{"compound": "3R-MoTe2", "lab value": "MoTe2 (P63/mmc): smallest direct gap = 1.06 eV (spectroscopic ellipsometry)", "method": "HSE06@PBE", "calculated direct gap Eg,dir [eV]": 1.566}
{"compound": "B2 Nb1 Ti1", "space_group": "Amm2", "system": "(010) slab, thickness t = 9.8 Å", "method": "DFT-LDA", "vacuum work function [eV]": 4.15}
{"compound": "ordered MoSi0.5Ge0.5", "system": "(100)-cut slab, ~10 Å thick, outermost Mo replaced by Nb", "method": "DFT (PBE)", "mean density of states in a window of roughly ±0.2 eV centred on EF [states/eV per atom]": 0.648}
{"compound": "ilmenite-type MgSnO3", "space_group": "R-3", "system": "(11-20) surface, 10.5 Å film", "method": "DFT-LDA", "surface energy γ [J m⁻²]": 1.85}
{"compound": "Cu1 O3 Sr2", "space_group": "Immm", "method": "DFT (PBEsol)", "formation energy per atom [eV atom⁻¹]": -2.30}
{"compound": "Mg2SnSiN4", "space_group": "Ama2", "method": "DFT (PBEsol)", "cell length a [Å]": 6.664, "lattice constant b [Å]": 6.683, "unit-cell edge length c [Å]": 8.788}
{"compound": "CuZn2As2O8", "space_group": "P-1", "system": "(001) surface, 18.8 Å film", "method": "r²SCAN+D3(BJ)", "VBM depth below vacuum [eV]": 7.63}
{"compound": "Hf1 O4 Sn1", "space_group": "P-3m1", "method": "PBE0@PBE", "calculated maximum gap around the Fermi energy [eV]": 4.410, "calculated highest occupied to lowest unoccupied eigenvalue gap [eV]": 4.410}
{"compound": "B1 N1", "system": "two-dimensional (2D) nanosheet", "method": "DFT-LDA", "VBM depth below vacuum [eV]": 6.16}
{"compound": "As1 Bi4 I1 Te4", "space_group": "C2/m", "system": "(010) slab, thickness t = 8.7 Å", "method": "DFT-LDA", "remark": "doubtful: it includes the strain energy of another functional's geometry", "surface energy γ [J m⁻²]": 0.46}
{"compound": "KBa2Nb3O9", "space_group": "P-3m1", "system": "W substituting for Nb (site 2 of 2), 16.7% W", "method": "DFT (PBEsol)", "mean density of states in a window of roughly ±0.4 eV centred on EF [states/eV per atom]": 0.217}
{"compound": "Al2 Si2 Sr1", "space_group": "P-3m1", "system": "(11-20) slab, thickness t = 4.2 Å", "method": "DFT (PBE)", "calculated direct gap Eg,dir [eV]": 0.905}
{"compound": "Sb2 Se3", "space_group": "Pnma", "system": "two-dimensional (2D) nanosheet, 2 monolayers", "method": "PBEsol+D3", "cleavage energy Ecl [J m⁻²]": 0.69}
{"compound": "ordered Ga0.6Al0.4As0.2Sb0.8", "space_group": "Imm2", "method": "r²SCAN+D3(BJ)", "calculated maximum gap around the Fermi energy [eV]": 0.668, "calculated highest occupied to lowest unoccupied eigenvalue gap [eV]": 0.668}
{"compound": "Cu4 Na1 Sb2", "space_group": "R-3m", "method": "r2SCAN meta-GGA", "mean density of states in a window of roughly ±0.2 eV centred on EF [states/eV per atom]": 0.243}
{"compound": "1T-SnSe2", "space_group": "P-3m1", "system": "sheet, 4 layers", "method": "PBE+D3(BJ)", "VBM depth below vacuum [eV]": 5.85}
{"compound": "O2 Pb1 Sn1", "space_group": "P4/nmm", "system": "two-dimensional (2D) nanosheet, 2 monolayers", "method": "PBE+D3(BJ)", "VBM depth below vacuum [eV]": 3.44}
{"compound": "Ga4AlAs5", "space_group": "Cm", "system": "(11-20) surface, 4.0 Å film", "lab value": "Al0.2Ga0.8As (alloy, F-43m): band gap = 1.7 eV (film, host layers of quantum well solar cell)", "method": "r2SCAN meta-GGA", "calculated direct gap Eg,dir [eV]": 2.154}
{"compound": "Bi1 S3 Sb1", "space_group": "Cm", "system": "two-dimensional (2D) nanosheet, 1-layer-thick film", "method": "DFT-LDA", "conduction band minimum below the vacuum level [eV]": 5.32}
{"compound": "triclinic CaGe2O5", "system": "neutral missing Ge atom (site 3 of 3), 32-atom supercell", "method": "DFT-LDA", "net spin magnetisation per cell [Bohr magnetons]": 4, "largest atomic spin magnetic moment [Bohr magnetons]": 0.732}
{"compound": "Cd1 Mg1 O4 Sn1 Zn1", "space_group": "Pmmm", "method": "DFT (PBEsol)", "mean bond length at the Sn site for 6-fold coordination [Å]": 2.311}
{"compound": "β-LiAsSe2", "system": "(010) slab, thickness t = 10.8 Å", "method": "PET-OMat-S (machine-learned potential)", "surface energy γ [J m⁻²]": 0.10}
{"compound": "Ni1 Si1", "space_group": "Pmmn", "system": "(010) slab, thickness t = 6.6 Å", "method": "r2SCAN meta-GGA", "surface energy γ [J m⁻²]": 1.78}
{"compound": "P2 Si1", "space_group": "Pbam", "system": "neutral missing Si atom (site 1 of 2), P-rich limit, 48-atom supercell", "method": "PBE+D3(BJ)", "energy of formation [eV]": 2.48}
{"compound": "S4 Se2 W3", "space_group": "P3m1", "method": "PBE0@PBE", "calculated maximum gap around the Fermi energy [eV]": 1.855, "calculated highest occupied to lowest unoccupied eigenvalue gap [eV]": 1.855}
{"compound": "Ge1 N4 Si2", "space_group": "P2_1/m", "system": "substitutional S on the N site (site 2 of 4), 1 out of 16", "method": "DFT-LDA", "remark": "doubtful: the moment doesn't fit the electron count, so bands are partly filled on this k-mesh", "net spin magnetisation per cell [Bohr magnetons]": 0.501, "largest atomic spin magnetic moment [Bohr magnetons]": 0.111}
{"compound": "C5 Nb1 Ta2 Ti2", "space_group": "Cm", "system": "neutral missing Ti atom (site 2 of 2), pure-element reservoirs, 30-atom supercell", "method": "DFT (PBE)", "energy of formation [eV]": 5.90}
{"compound": "La1 Pd5", "space_group": "P6/mmm", "system": "neutral missing Pd atom (8-fold site), La-rich limit, 36-atom supercell", "method": "DFT (PBEsol)", "energy of formation [eV]": 0.86}
{"compound": "ordered Si0.5Ge0.5O2", "space_group": "P-42_1m", "system": "(100) slab, thickness t = 4.4 Å", "method": "DFT (PBE)", "calculated bandgap [eV]": 3.67}
{"compound": "InAlSeTe", "space_group": "P3m1", "system": "Sb substituting for Se (next to 3 Al), 12.5% Sb", "method": "DFT-LDA", "remark": "doubtful", "net spin magnetisation per cell [Bohr magnetons]": 0.001, "largest atomic spin magnetic moment [Bohr magnetons]": 0.000}
{"compound": "CuAl3", "space_group": "R-3m", "method": "DFT (PBE)", "volume per atom [Å³/atom]": 15.1}
{"compound": "alpha-CaF2", "system": "substitutional O on the F site, 1 out of 16", "method": "optB88-vdW", "energy of substitution [eV]": 4.48}